B2 LuIr (Pm-3m) by HSE06+D3 → lattice constant a 3.292 Å; vs expt.: a = 3.33 Å (CsCl type)
gamma′-Fe4N (#221) by revPBE → volume 11.1 Å³ per atom; vs expt.: Fe4N (P-43m): volume = 10.89 Å³/atom (diffraction)
CsMnBr3 (#194) by r2SCAN+D4 → lattice constant a 7.623 Å, lattice constant c 6.430 Å; vs expt.: a = 7.618, c = 6.519 Å (powder X-ray diffraction)
rock-salt YN (Fm-3m) by vdW-DF3-opt2 → lattice constant a 4.878 Å; vs expt.: a = 4.877 Å (NaCl type, 296 K)
Gd5Si3 (#193) by r2SCAN+D3 → formation energy -0.75 eV per atom
T′-Nd2CuO4 (I4/mmm), on the r2SCAN+U structure by hybrid DFT (HSE06) (remark: 4f levels left out) → theoretical band gap 2.38 eV
KInS2 (#15) by vdW-DF-cx → volume 27.9 Å³ per atom; vs expt.: volume = 27.91 Å³/atom (diffraction)
Cr5B3 (I4/mcm) by B3LYP → spin moment of Cr 1.61 μB
layered perovskite Nd2Ti2O7 by DFT-PBEsol → formation energy -3.37 eV per atom
KTaO3 (Pm-3m) by RPBE (remark: the highest of several) → LO phonon at Γ 733 cm⁻¹
PrScO3 (#62) by HSE06+D3 → electronic permittivity 4.28
chalcopyrite CuGaS2 by r2SCAN+D3 → static dielectric constant 9.6; vs expt.: static permittivity = 8.5 (5 K, analysis of the exciton absorption edge)
LaPdBi (F-43m) by RPBE → isotropic shear modulus 29.6 GPa, isotropic Young's modulus 76.9 GPa, isotropic Poisson's ratio 0.298, elastic constant C11 110 GPa, elastic constant C12 40.0 GPa, elastic constant C13 40.0 GPa; vs expt.: Young's modulus = 83 GPa (half-Heusler, polycrystal, spark plasma sintered, PEM)
cubic Na2S by DFT (r2SCAN) → formation energy -1.27 eV per atom; vs expt.: formation enthalpy = -372 kJ/mol, or -1.29 eV/atom (cubic, 298 K)
cyanospinel K2Hg(CN)4 by DFT-PBEsol → elastic constant C33 22.0 GPa, elastic constant C44 2.7 GPa, elastic constant C66 2.7 GPa
bcc Cr by DFT (r2SCAN) → cohesive energy 3.47 eV per atom; vs expt.: cohesive energy = 4.11 eV per atom (atomization energy)
wurtzite CdS (#186) by DFT-PBEsol → electronic permittivity 6.26; vs expt.: electronic permittivity = 5.4 (wurtzite)
B1 CeS by rVV10 → volume 24.0 Å³ per atom; vs expt.: volume = 24.11 Å³/atom (diffraction)
clausthalite (PbSe) by vdW-DF-cx → volume 28.6 Å³ per atom; vs expt.: volume = 28.45 Å³/atom (120 K, diffraction)
alpha-Al2O3 (#167) by r2SCAN0 → isotropic shear modulus 176 GPa, isotropic Young's modulus 434 GPa, isotropic Poisson's ratio 0.235, elastic constant C11 531 GPa, elastic constant C12 174 GPa, elastic constant C13 129 GPa; vs expt.: shear modulus = 159 GPa (ceramic, 99.9% pure, sintered, sonic), Young's modulus = 370 GPa (ceramic, 99.5% dense), Poisson's ratio = 0.23 (99% Al2O3 ceramic), C11 = 497 GPa (trigonal, single crystal, 298 K, adiabatic), C12 = 163.6 GPa (single crystal, 300 K), C13 = 115 GPa (sapphire, 293 K)
SrFe2As2 (#139) by BEEF-vdW → lattice constant a 3.988 Å, lattice constant c 12.379 Å; vs expt.: a = 3.924, c = 12.364 Å (diffraction)
Rb4Ge(P2S6)2 (C2/c) by PBE0 → formation energy -0.76 eV per atom
ZrSe3 (#11) by r2SCANh → volume 25.0 Å³ per atom; vs expt.: volume = 23.74 Å³/atom (diffraction)
Na2ZnGe2S6 (#9), single point on the r2SCAN geometry by QSGW → theoretical band gap 4.81 eV; vs expt.: band gap = 3.25 eV
α-MnS, single point on the r2SCAN geometry by G₀W₀@r2SCAN+U → theoretical least direct gap 3.98 eV
orthorhombic CaZrO3 (#62) by MS2 → elastic constant C33 264 GPa, elastic constant C44 83.0 GPa, elastic constant C66 94.6 GPa
Ca4GdO(BO3)3 (#8) by optB88-vdW → spin moment of Gd 6.78 μB
GaBr3 (#14) by r2SCAN-L → formation energy -0.88 eV per atom; vs expt.: GaBr3 (phase not stated): formation enthalpy = -92.4 kcal/mol (298 K)
SrHfO3 (Pnma) by DFT-PBE → formation energy -3.33 eV per atom; vs expt.: formation enthalpy = -426.26 kcal/mol, or -3.6969 eV/atom (298 K)
orthorhombic SiSe2 (Ibam) by DFT (r2SCAN) → formation energy -0.52 eV per atom; vs expt.: formation enthalpy = -180 kJ/mol (298 K, thermochemical tables)
AlB2-type ScB2 (P6/mmm) by vdW-DF2 → bulk modulus 179 GPa; vs expt.: bulk modulus = 196 GPa (powder, high-pressure X-ray diffraction)
low-BaSi2O5 by hybrid DFT (HSE06) (remark: of the electrons alone, at long wavelengths) → refractive index 1.59, birefringence 0.0254; vs expt.: refractive index = 1.617 (sanbornite (β, orthorhombic), at 589 nm, single value for biaxial crystal)